crystal; space group; theory; result; observed
CaVF5; P21/c, monoclinic; r2SCAN+U; "average QTAIM charge of Ca 1.72 e; average QTAIM charge of V 2.13 e; average QTAIM charge of F -0.77 e"; -
AcPdGa; P-6m2, hexagonal; r2SCAN; "bare intraband plasma frequency ħω_p 4.85 eV; smallest principal value of unscreened ħω_p 4.50 eV; energy of the lowest plasmon mode 2.89 eV; width of the transparency window above the plasmon 0.00 eV; plasmonic quality factor −ε1/ε2 at 633 nm 1.2; total solar absorptance of an opaque surface 35 %"; -
C12H8Br2O4S2; C2/c, monoclinic; r2SCAN+rVV10; "E_above_hull 347 meV per atom; energy of cohesion 4.85 eV per atom; D_calc 2.21 g cm⁻³"; -
NaAgMn2Cl6; R3; r2SCAN+U; "Vzz(Na) 0.40 ×10²¹ V/m²; η of the EFG at Na 0.00; magnitude of the Na quadrupole coupling constant 1.02 MHz; max. NQR freq. (Na) 0.508 MHz; Vzz(Ag) 4.61 ×10²¹ V/m²; η of the EFG at Ag 0.00"; -
LiTlSnTe2; C2/m, monoclinic; r2SCAN + SOC; "VB spin splitting 0.00 meV; coefficient α of the SOC-induced valence-band spin splitting 0.00 eV Å; conduction-band spin splitting 0.00 meV; conduction-band spin-splitting constant α 0.00 eV Å"; -
Tl4MnPu3O12; Im-3m; r2SCAN; atomic volume 15.2 Å3/atom; -
LaY2Te4; Cmcm, orthorhombic; r2SCAN+rVV10; "PDOS(EF) of lanthanum 5d orbitals per eV per atom of La 0.54; PDOS(EF) of lanthanum 4f orbitals per eV per atom of La 0.31; PDOS(EF) of yttrium 4d orbitals per eV per atom of Y 0.77; PDOS(EF) of tellurium 5s orbitals per eV per atom of Te 0.004; PDOS(EF) of tellurium 5p orbitals per eV per atom of Te 0.052"; -
Sc4ZrPt5; P4/mmm, tetragonal; r2SCAN; "wavelength of the dip in R(λ) 430 nm; dip reflectivity R_dip 14 %"; -
VO2; C2/c, monoclinic; r2SCAN+U; "K/G 1.74; longitudinal acoustic velocity 6.83 km s⁻¹; shear wave velocity 3.89 km s⁻¹; Debye velocity 4.33 km s⁻¹; θD 564 K; lower limit of lattice thermal conductivity 1.6 W/(m·K)"; VO2.00 (alloy): Debye temperature = 700 K (powder, calorimetric, from heat capacity at 150 K, semiconducting phase)
IrPt; R-3m, rhombohedral; r2SCAN; "average QTAIM charge of Ir 0.08 e; average QTAIM charge of Pt -0.08 e"; -
TlP2; P21/c, monoclinic; r2SCAN+rVV10; "me* along b 0.36 m_0; electron m* at 4° relative to the c axis 0.49 m_0; effective mass of electrons at an angle of 4° to the normal of the (100) plane 1.0 m_0"; -
Ni2PtSb6; P-31m; r2SCAN; "average volume of nickel atoms by Bader partitioning 13.8 Å3; average volume of platinum atoms by Bader partitioning 24.0 Å3; average volume of antimony atoms by Bader partitioning 24.5 Å3"; -
ScTe; P-6m2, hexagonal; r2SCAN+rVV10; atomic volume 25.3 Å3/atom; ScTe (P63/mmc): volume = 24.71 Å³/atom (293 K, diffraction)
KPu2Cl6; P-31m, trigonal; r2SCAN+U; "absolute difference between majority- and minority-spin VBM energies 4.38 eV; spin splitting between the conduction band edges 1.78 eV"; -
Sr2Ca6Pd; Fm-3m, cubic; r2SCAN; "PDOS(EF) of strontium 4d orbitals per eV per atom of Sr 0.64; PDOS(EF) of calcium 3d orbitals per eV per atom of Ca 0.35; PDOS(EF) of palladium 4d orbitals per eV per atom of Pd 0.023"; -
Lu3(SeO3)4F; P63, hexagonal; r2SCAN; "K/G 1.83; longitudinal acoustic velocity 3.92 km s⁻¹; shear wave velocity 2.21 km s⁻¹; Debye velocity 2.45 km s⁻¹; θD 296 K; lower limit of lattice thermal conductivity 0.76 W/(m·K)"; -
LaCu2Ag2; I4/mmm, tetragonal; r2SCAN; "Im ε_inter at ħω = 3 eV 9.1; Im ε_inter at ħω = 5 eV 4.7"; -
ZrPt5Al; P4/mmm, tetragonal; r2SCAN; mean interband ε″ (800–2500 nm) 12; -
Ca2Si5N8; P21, monoclinic; HSE06; computed E_gap 4.55 eV; Ca2Si5N8 (Cc): optical gap = 4.96 eV (roughly, at an unstated temperature, by diffuse reflection, on a powder)
C14 Laves phase TiFe2; P63/mmc, hexagonal; r2SCAN; "bare intraband plasma frequency ħω_p 3.09 eV; smallest principal value of unscreened ħω_p 2.80 eV; energy of the lowest plasmon mode 9.58 eV; plasmonic quality factor −ε1/ε2 at 633 nm 0.09; total solar absorptance of an opaque surface 40 %; light transmittance τv of a 10 nm layer 17 %"; -
Mg3(BO3)2; Pnnm, orthorhombic; GW (G₀W₀@r2SCAN); computed E_gap 8.93 eV; -
Sr2Nb2O7; Cmcm, orthorhombic; r2SCAN; "average volume of strontium atoms by Bader partitioning 16.8 Å3; average volume of niobium atoms by Bader partitioning 9.0 Å3; average volume of oxygen atoms by Bader partitioning 14.6 Å3"; -
half-Heusler NbRhSn; -; r2SCAN; bulk modulus B0 170 GPa; -
AuSiF6; P-1, triclinic; r2SCAN; "Vzz(Si) -4.41 ×10²¹ V/m²; η of the EFG at Si 0.03"; -